Simulation summary

BaGaBO₄ (Pnma) was studied in B3LYP, where its calculated bandgap energy equals 5.82 eV.

Within HSE06@PBE, rock-salt RbF (Fm-3m) (-1% uniaxial strain along [001]) is found to have a calculated bandgap energy of 7.80 eV. Experimentally, unstrained RbF (NaCl structure, Fm-3m) has a band gap of 10.3 eV.

Hf₅Zr₃N₈ (P2/m) (-2.25% (001) biaxial strain) was studied in LAK, where its calculated bandgap energy equals 0.00 eV.

Ni₂Pd₂Au₃In₂ (P1) (P1 ordered phase) was studied in HSEsol+SOC, where its calculated bandgap energy equals 0.00 eV.

Ga₄BN₄As (R3m) (P = 4 GPa) was studied in r²SCAN+rVV10, where its calculated bandgap energy equals 0.00 eV.

Within HSE, TaCo (Pm-3m) (-2% (001) biaxial strain) (remark: not the ground state) is found to have a calculated bandgap energy of 0.00 eV.

Within HSE, LiAgIn₂Se₄ (I-4) (+1% (100) biaxial strain) is found to have a calculated bandgap energy of 1.76 eV.

Within GGA-PBEsol, ZnBi₂O₆ (C2/m) is found to have a calculated bandgap energy of 0.00 eV. Experiment gives ZnBi2O6 (P42/mnm) an optical gap of 1.53 eV (diffuse reflectance).

Within HSEsol, BaNiPdP4 (I-4m2) (-1.5% uniaxial strain along [100], other dimensions held) is found to have a calculated bandgap energy of 0.00 eV.

Nb₃CoFe₂ (P4/mmm) was studied in GGA-PBEsol, where its calculated bandgap energy equals 0.00 eV.

Within HSE, PbZn₄Se₅ (I4/mmm) is found to have a calculated bandgap energy of 0.00 eV.

Within LDA, CsKNaYCl6 (F-43m) (on the lattice of CsRbNaYCl6) is found to have a calculated bandgap energy of 4.91 eV.

Within LDA, Mg₃Au₂Hg₂Sb₄ (P-3m1) is found to have a calculated bandgap energy of 0.00 eV.

MgZn₆S₆Se (R3m) was studied in HSE, where its calculated bandgap energy equals 2.80 eV.

Ru₃PtNi₂ (Pmma) (with the lattice vectors of Fe₃PtNi₂) was studied in HSE, where its calculated bandgap energy equals 0.00 eV.

Sc₄ZrS (C2/c) (P = 2 GPa) was studied in r²SCAN, where its calculated bandgap energy equals 0.00 eV.

Ta4IrCu3 (Pmmm) (+1.5% uniaxial strain along [010]) was studied in r²SCAN, where its calculated bandgap energy equals 0.00 eV.

Within HSE, KAgC₂N₂ (R-3m) is found to have a calculated bandgap energy of 4.65 eV.

Ca₂AgSbS₄ (Imma) (ordered Imma structure with 46% unlike-atom pairs) was studied in HSE, where its calculated bandgap energy equals 2.00 eV.

SrMgPt₄Sn₂ (R-3m) was studied in LDA, where its calculated bandgap energy equals 0.00 eV.

Within r²SCAN+rVV10, SnS (P21/m) (+2% biaxial strain in the (001) plane, other dimensions held) is found to have a calculated bandgap energy of 0.78 eV. In experiments on unstrained SnS (phase not stated), the band gap is 1.11 eV (single crystal, 77 K, indirect, infrared transmission).

Within HSE12s, Sr₂ZnGeN (P2₁/m) is found to have a calculated bandgap energy of 0.00 eV.

LiAgAlInS₄ (I-4) was studied in DD-r²SCANH, where its calculated bandgap energy equals 3.66 eV.

Within rev-vdW-DF2, molybdenum diphosphide (MoP₂) (Cmc2₁) is found to have a calculated bandgap energy of 0.00 eV. Experimentally, it has a band gap of 0 eV (orthorhombic Cmc21, metallic, no gap).